## eta2-AlCu (C2/m), Ag atom occupying a Cu lattice site (Ag$_\text{Cu}$) (site 3 of 3), 1/15 substitution
MACE-MPA-0 (machine-learned potential) results
substitution energy: 0.66 eV

## hexagonal TaP (P$\bar{6}$m2), (11$\bar{2}$0)-oriented surface, film thickness 9.9 Å
PBEsol results
workfunction: 4.19 eV

## orthorhombic In$_{3}$GaP$_{2}$As$_{2}$ (Amm2), neutral As vacancy (V$_\text{As}$) (next to 4 In), supercell size: 32 atoms, reference: pure elements
PBEsol results
formation enthalpy: 1.95 eV

## rhombohedral Ga$_{2}$Al$_{3}$As$_{5}$ (R3m)
HSE06 results
calculated bandgap energy: 1.73 eV

## Mg3CdH5F3 (Amm2), neutral H vacancy (site 2 of 2), 24-atom cell
mBJ results
calculated energy separation between the highest filled and lowest empty states: 3.103 eV

## tetragonal Hg$_{3}$SeTe$_{2}$ (I$\bar{4}$m2)
PBE results
remark: doubtful: it includes the strain energy of another functional's geometry
formation energy per atom: -0.16 eV atom⁻¹

## L12 AgPt$_{3}$
PBE results
incompressibility: 203 GPa

## CdO (F-43m)
MACE-MPA-0 (machine-learned potential) results
incompressibility: 89 GPa
measured: CdO (Fm-3m): bulk modulus = 140 GPa

## tetragonal SnF$_{2}$, (001)-oriented surface, film thickness 6.1 Å
PBE results
E$_{vac}$ − E$_{VBM}$: 5.32 eV

## rhombohedral MgCdZn$_{2}$O$_{4}$ (R3m), with +0.75% equibiaxial strain parallel to (0001) in the ordered crystal's frame
RPBE results
calculated largest energy gap near the Fermi level: 0.638 eV
calculated energy separation between the highest filled and lowest empty states: 0.638 eV

## orthorhombic MgZnO$_{2}$ (Cmmm)
LDA results
incompressibility: 130 GPa

## Hf3ZrO8 (Amm2), Nb substituting for Hf (site 1 of 2), 1 in 6
vdW-DF-C09 results
total spin moment per cell: 1 μB
largest single-site spin moment (m$_{max}$): 0.757 μB

## hcp Ru (P63/mmc), (0001) surface, 4.3 Å film
PBE results
workfunction: 5.02 eV
measured: work function = 5.52 eV (single crystal, (0001) face, photoemission)

## inverse perovskite K$_{3}$AuO, F atom occupying an O lattice site (F$_\text{O}$), 1/7 substitution
SevenNet-0 (machine-learned potential) results
substitution energy: -2.81 eV

## 4H hexagonal Ag, (0001)-oriented surface, film thickness 4.8 Å
WC results
remark: doubtful: it includes the strain energy of another functional's geometry
specific surface energy: 0.98 J/m2
measured: Ag (Fm-3m): mean surface energy = 1.14 J/m² (crystal-vapor)

## RuNiCu (I4mm), (110) surface, 3.7 Å film
r2SCAN results
remark: doubtful: it includes the strain energy of another functional's geometry
specific surface energy: 2.28 J/m2

## rhombohedral In$_{4}$GaAs$_{5}$ (R3m)
PBEsol results
remark: without LO-TO splitting
highest optical phonon frequency at Γ: 249 cm-1
measured: In0.8Ga0.2As (alloy, F-43m): highest zone-centre phonon = 250 cm⁻¹ (far-infrared reflectivity)

## tetragonal LiScCoH$_{5}$ (P4/nmm), Hf atom occupying a Sc lattice site (Hf$_\text{Sc}$), 1/4 substitution
PBE results
remark: doubtful: the moment doesn't fit the electron count, so bands are partly filled on this k-mesh
total spin moment per cell: 0.703 μB
largest single-site spin moment (m$_{max}$): 0.111 μB

## hexagonal NbSe$_{2}$ (P6$_{3}$/mmc), isolated sheet, number of layers: 1
PET-OMAD-S (machine-learned potential) results
remark: doubtful: it includes the strain energy of another functional's geometry
formation energy per atom: -0.86 eV atom⁻¹

## orthorhombic FeSb$_{2}$ (Pnnm), (010)-oriented surface, film thickness 9.6 Å
PBEsol results
remark: doubtful
workfunction: 4.67 eV

## monoclinic TiCoNiSi$_{6}$ (Cm)
LDA results
a-axis lattice constant: 5.097 Å
b-axis length: 5.099 Å
lattice parameter c: 9.748 Å

## orthorhombic HgSbS$_{2}$Cl (Pnma)
PBE results
density: 5.510 g/cm3
mean nearest-neighbor separation: 2.548 Å
a-axis lattice constant: 8.794 Å
b-axis length: 4.083 Å
lattice parameter c: 14.16 Å
mean nearest-neighbour (NN) distance of mercury for a coordination number of 6: 2.880 Å

## low-temperature Ni$_{3}$Sn$_{2}$, (001)-oriented surface, film thickness 4.1 Å
r2SCAN results
density of states within about 0.2 eV of the Fermi energy: 0.828 states/eV per atom

## monoclinic Cd$_{3}$ZnS$_{2}$Se$_{2}$ (Cm), (010)-oriented surface, film thickness 8.3 Å
PBEsol results
mean nearest-neighbor separation: 2.418 Å
z$_{max}$ − z$_{min}$ of the slab's atomic positions: 6.702 Å
smallest interatomic separation: 2.248 Å

## Mg2PtSi (P63/mmc)
PBEsol results
density of states within about 0.4 eV of the Fermi energy: 0.213 states/eV per atom

## rhombohedral MnZnTe$_{2}$ (R3m), (11$\bar{2}$0)-oriented surface, film thickness 4.3 Å
PBE results
remark: not the ground state
E$_{vac}$ − E$_{VBM}$: 4.69 eV

## triclinic Na$_{3}$Y$_{3}$Se$_{2}$S$_{4}$ (P$\bar{1}$)
SevenNet-0 (machine-learned potential) results
incompressibility: 42 GPa

## W2MoGeSi5 (Fmm2), (010) surface, 20.4 Å film
PBE results
workfunction: 4.32 eV

## t-ZrO$_{2}$, (100)-oriented surface, film thickness 7.2 Å
PBE results
remark: doubtful: it includes the strain energy of another functional's geometry
specific surface energy: 0.97 J/m2
measured: ZrO2 (tetragonal, P42/nmc): mean surface energy = 0.9 J/m² (powder, nanostructure, surface enthalpy, nanocrystalline, area from XRD crystallite size, oxide melt solution calorimetry)

## zinc-blende GaN (F-43m)
PBE results
calculated bandgap energy: 1.54 eV
measured: band gap = 3.3 eV (cubic)

## chalcopyrite MgSiAs$_{2}$
r2SCAN results
incompressibility: 66 GPa

## tetragonal W$_{2}$Ni (I4/mmm), (101)-oriented surface, film thickness 8.9 Å
PBEsol results
calculated bandgap energy: 0.00 eV